First-principles data

- TiCrC2 (R-3m): MACE-MPA-0 (machine-learned potential) shear modulus (Hill average) 167.7 GPa, Young's modulus (Hill average) 418.4 GPa, elastic constant C11 464.1 GPa, elastic constant C12 158.2 GPa, elastic constant C13 182.0 GPa, elastic constant C33 519.6 GPa
- trigonal TiS$_{2}$ (titanium(IV) sulfide) (P$\bar{3}$m1), 2D form, 1 layer thick: LDA (remark: doubtful) density of states within about 0.2 eV of the Fermi level 0.175 states/eV per atom
- monoclinic W$_{3}$Mo$_{2}$ (C2/m), (100) face, 6.4 Å thick layer: LDA density of states within about 0.2 eV of the Fermi level 0.986 states/eV per atom
- rutile vanadium dioxide (P4$_{2}$/mnm), (100) face, 4.5 Å thick layer: PBE work function 5.33 eV [observed: VO2 (P21/c): work function = 4.81 eV]
- cubic CeZr$_{3}$O$_{8}$ (Pm$\bar{3}$m): MACE-MPA-0 (machine-learned potential) formation energy -3.48 eV per atom
- CoCu (P4/mmm): optB88-vdW density of states within about 0.4 eV of the Fermi level 1.053 states/eV per atom, spin polarisation near the Fermi level -67.33 %, largest spin moment on one atom 1.591 μB, Drude plasma energy (mean over directions) 6.456 eV, Drude plasma energy (in the basal plane) 6.494 eV, Drude plasma energy (along c) 6.379 eV
- CsCl-type LaZn (Pm$\bar{3}$m), Cu incorporated on the Zn sublattice, sublattice concentration 1/16: r²SCAN density of states within about 0.4 eV of the Fermi level 0.919 states/eV per atom
- trigonal Ir$_{3}$CuCo$_{2}$Al$_{6}$ (P$\bar{3}$m1): PBE calculated band gap 0.00 eV
- tetragonal Pt$_{5}$AlP (P4/mmm), neutral Pt-on-Al antisite, 28 atoms per supercell: PBEsol mean outward shift of the defect site's first shell of neighbours 0.024 Å, largest shift of a host atom 0.075 Å
- monoclinic HfZrSn$_{4}$S$_{8}$Se$_{4}$ (Cm): PET-OMat-S+D3(BJ) (machine-learned potential) bulk modulus 40 GPa
- orthorhombic Au$_{2}$AgSn (Cmcm): PBEsol volume 18.6 Å³ per atom
- zinc-blende cadmium telluride: PBE+D3 calculated band gap 0.68 eV [observed: band gap = 1.5 eV (sphalerite, at Γ)]
- rhombohedral ZnSnSb$_{2}$ (zinc tin antimonide) (R3m), (11$\bar{2}$0) face, 4.4 Å thick layer: PBEsol ionization potential 4.80 eV
- MgHg$_{2}$, thin film exposing the (001) face, around 14 Å in thickness, indices relative to the ordered structure's axes: PBEsol work function 4.12 eV
- rhombohedral Ag$_{2}$TaSbO$_{6}$ (R$\bar{3}$): AM05 (remark: doubtful: the cell and its end members may not have kept one structure) energy of mixing from AgTaO3 and AgSbO3 in the R-3c structure 2.473 meV/atom
- rhombohedral InTe (indium monotelluride) (R3m), 2D form, N = 3 layers: r²SCAN calculated band gap 0.99 eV [observed: InTe (P63/mmc): band gap = 2.1 eV (film, 1 layer, scanning tunnelling spectroscopy)]
- monoclinic HfSiO$_{4}$ (hafnium orthosilicate) (P2): PBEsol volume 16.5 Å³ per atom [observed: HfSiO4 (I41/amd): volume = 10.73 Å³/atom (diffraction)]
- wurtzite aluminum nitride, (11$\bar{2}$0) face, 9.4 Å thick layer: HSE03 calculated band gap 3.95 eV [observed: bulk AlN (P63mc): band gap = 5.9 eV]
- tetragonal ScCu$_{2}$PS$_{2}$ (I4/mmm), (100) face, 7.3 Å thick layer: PBE work function 5.79 eV
- trigonal PbSiGe$_{2}$ (P3m1), (11$\bar{2}$0) face, 6.2 Å thick layer: optB88-vdW density of states within about 0.2 eV of the Fermi level 0.283 states/eV per atom
- cubic Cs$_{2}$CuF$_{6}$ (Fm$\bar{3}$m), O incorporated on the F sublattice, O doping level: 4.17%: PBEsol lattice constant a 8.847 Å, mean distance from the doped site to its nearest neighbour 1.755 Å, change in volume per atom -0.100 %
- trigonal Sc$_{2}$GaN$_{3}$ (P$\bar{3}$m1), (10$\bar{1}$0) face, 10.8 Å thick layer: LAK ionization potential 4.47 eV
- LaScTa2O8 (Cm, #8): SevenNet-l3i5 (machine-learned potential) volume 13.9 Å³ per atom
- orthorhombic platinum silicide (Pnma), (100) face, 11.2 Å thick layer: PBEsol work function 5.01 eV [observed: PtSi (Pnma): work function = 4.97 eV]